HSE gives NiPd2IrSi4 (space group Pm, No. 6) a calculated bandgap energy of 0.00 eV.

PBE0 gives Al2ScLaO6 (space group P-3m1, No. 164) a calculated bandgap energy of 5.81 eV.

PBEsol+D3(BJ) gives C6H10Br2HgN2S4 (space group P-1) (at 1.5 GPa) a calculated bandgap energy of 2.82 eV.

WC gives Mo2TaCN2 (space group P3m1, No. 156) a calculated bandgap energy of 0.00 eV.

DD-r2SCANH gives Cd2GeSe4 (space group I-42m, No. 121) a calculated bandgap energy of 2.57 eV.

B3PW91 predicts that CaLaPS (space group R-3m, No. 166) has a calculated bandgap energy of 2.95 eV.

GGA-PBEsol gives PdNiSrSi (space group P-3m1, No. 164) a calculated bandgap energy of 0.00 eV.

SG4 predicts that BiIn5Au2Ni2 (space group P3m1, No. 156) has a calculated bandgap energy of 0.00 eV.

PBEsol+DMFT gives delta-Ni2Al3 (strained +0.75% in shear between [1-100] and [0001]) a calculated bandgap energy of 0.00 eV.

HSE gives RhCrCoSe4 (space group Cm, No. 8) (up-up-down magnetic order) a calculated bandgap energy of 0.00 eV.

HSEsol gives D019 Co3W (space group P63/mmc, No. 194) (-2.4% (0001) biaxial strain) a calculated bandgap energy of 0.00 eV.

HSE gives α-PbO2 (space group Pbcn) (-1.6% uniaxial strain along [001]) a calculated bandgap energy of 0.29 eV. When unstrained PbO2 (β, P42/mnm) is measured, the optical gap is 1.7 eV.

GW (G0W0 from r2SCAN) predicts that SO2 (space group Aea2, No. 41) (-2% strain applied along the [010] axis) has a calculated bandgap energy of 6.96 eV.

GGA-PBEsol gives Au5VAs (space group P4/mmm, No. 123) (remark: not the ground state) a calculated bandgap energy of 0.00 eV.

HSE predicts that a 2D sheet of Sn3TiSe8 (εyy = +1.5%, other strain components zero, y in-plane and ⊥ shortest lattice vector) has a calculated bandgap energy of 0.54 eV.

HSE gives Al8N2P4SbAs (space group Fmm2, No. 42) a calculated bandgap energy of 0.83 eV.

RS-DDH gives ZnSrS2O8 (space group P-3, No. 147) a calculated bandgap energy of 8.98 eV.

rev-vdW-DF2 predicts that Al2Cd2Se3Te2 (space group P-3m1, No. 164) (-1.5% (0001) biaxial strain) has a calculated bandgap energy of 0.82 eV.

r2SCAN+rVV10 predicts that Pb4O2TeSe (space group Amm2, No. 38) has a calculated bandgap energy of 0.60 eV.

PBEsol+DMFT gives CoFeV2 (space group P4/mmm, No. 123) (at the lattice parameters of Ti2FeCo) a calculated bandgap energy of 0.00 eV.

TPSS predicts that CdTiO3 (space group Pnma) has a calculated bandgap energy of 2.28 eV. Measurements on CdTiO3 (Pnma) find a band gap of 2.8 eV (powder, diffuse reflectance).

rSCAN predicts that NbVO5 (space group P4/nmm) has a calculated bandgap energy of 2.05 eV.

HSE gives Ca3HfRh8 (space group P3m1) a calculated bandgap energy of 0.00 eV.

PBEsol+DMFT gives FeCu12In3 (space group P4/mmm) (+4.5% uniaxial strain along [100]) a calculated bandgap energy of 0.00 eV.

PBEsol+D3(BJ) gives SnCd2Se3S (space group Cm, No. 8) (+1.2% strain applied along the [001] axis) a calculated bandgap energy of 1.24 eV.

HSE predicts that CoVGe2 (space group P4/nmm, No. 129) has a calculated bandgap energy of 0.00 eV.

HSE predicts that TiSrN2O8 (space group C2/c, No. 15) has a calculated bandgap energy of 3.77 eV.

r2SCANh gives AuCsO (space group Cmcm, No. 63) a calculated bandgap energy of 2.45 eV.

r2SCAN+rVV10 gives PtSn2TaS8 (space group P2/m, No. 10) (+1% biaxial (001) strain at constant perpendicular cell length) a calculated bandgap energy of 0.00 eV.

r²SCAN gives HfCaN2O8 (space group P-3, No. 147) a calculated bandgap energy of 4.15 eV.

HSE gives HgCsN3O6 (space group R3, No. 146) (-3% (0001) biaxial strain) (remark: doubtful: two programs disagree under PBEsol) a calculated bandgap energy of 2.65 eV.

r2SCAN+rVV10 gives Hf2CrNi (space group P4/mmm) (on the lattice of Hf2CrPt) a calculated bandgap energy of 0.00 eV.